First-principles data

In3Al2As2Sb3 (Cm) by DFT-PBEsol => formation energy per atom -0.1 eV/atom
Gd3Co2Zn (P4/mmm) by hybrid DFT (HSE06) => theoretical band gap 0.0 eV
Cd2Ga2Sn3 (P-1) by DFT-PBEsol => mass per unit volume 7.208 g cm⁻³, nearest-neighbor distance averaged over all atoms 2.903 Å, a 4.058 Å, cell parameter along the b axis 6.923 Å, c-axis lattice parameter 7.005 Å, mean Cd-site bond distance (CN = 9) 3.075 Å
LaAuZnAs2 (P3m1) by DFT (r2SCAN) => theoretical band gap 0.0 eV
LaNd2SnO (P4/mmm) by SevenNet-0 (machine-learned potential) => atomic volume 25 Å³ per atom
FeMnPt3Ni (P4mm), at 2 GPa by DFT-PBEsol (remark: not the ground state) => electronic density of states near the Fermi level (within about 0.2 eV) 1.292 states/eV per atom, spin polarization P close to the Fermi level 9.84 %, max. atomic spin moment m_s 3.319 μ_B, element-resolved orbital moment for the most magnetic element 0.052 μ_B
TiWIr6 (P-6m2) by DFT-PBEsol => electronic density of states near the Fermi level (within about 0.2 eV) 0.390 states/eV per atom, Voigt–Reuss–Hill shear modulus 212.9 GPa, VRH-averaged elastic modulus E 532.8 GPa, stiffness matrix element C11 661.9 GPa, stiffness matrix element C12 209.7 GPa, stiffness matrix element C13 187.4 GPa
Sn2S3Te (P3m1), [1-100] axis strained uniaxially by +1.5% by rev-vdW-DF2 => mean strain normal to the load axis -0.541 %
α-Zn2V2O7 (C2/c) by SOGGA (remark: doubtful: it includes the strain energy of another functional's geometry) => formation energy per atom -2.0 eV/atom
Heusler Co2MnGa (Fm-3m) by DFT (r2SCAN) => Debye temperature from elastic constants 497.0 K; vs experimental value: Debye temperature 360 K (L21 full Heusler, single crystal, calorimetric, specific heat)
GeBi2Te4 (R-3m), R-3m chemical order, 20% hetero-pairs by DFT (LDA) (remark: doubtful: it includes the strain energy of another functional's geometry) => formation energy per atom -0.2 eV/atom; vs experimental value: GeBi2Te4 (alloy, R-3m): formation enthalpy -114 kJ/mol, or -0.1688 eV/atom (quantitative DTA)
SnS2 (R-3m), under 2 GPa by rev-vdW-DF2 => theoretical direct band gap 1.408 eV; vs experimental value: SnS2 (P-3m1) at ambient pressure: smallest direct gap 2.88 eV (optical measurement)
Bi2WO6 (Aea2), biaxially strained by -4.5% in the (001) plane by PET-OMat-S (machine-learned potential) => atomic volume 13 Å³ per atom; vs experimental value: unstrained Bi2WO6 (Pca21): volume 13.53 Å³/atom (296 K, diffraction)
CoPd (Pmma), under 20 GPa by DFT-PBEsol => a 4.123 Å, cell parameter along the b axis 2.577 Å, c-axis lattice parameter 4.429 Å, mass per unit volume 11.67 g cm⁻³, nearest-neighbor distance averaged over all atoms 2.504 Å, mean Pd-site bond distance (CN = 12) 2.560 Å
α-UCdO4, biaxially strained by +3% in the (0001) plane by DFT-PBEsol (remark: without LO-TO splitting) => highest-frequency Γ mode without LO–TO splitting 659 cm⁻¹
SrCuSeF (P4/nmm) by DFT-PBEsol => a 4.021 Å, c-axis lattice parameter 8.729 Å, mass per unit volume 5.861 g cm⁻³, nearest-neighbor distance averaged over all atoms 2.477 Å; vs experimental value: a = 4.063, c = 8.842 Å (diffraction)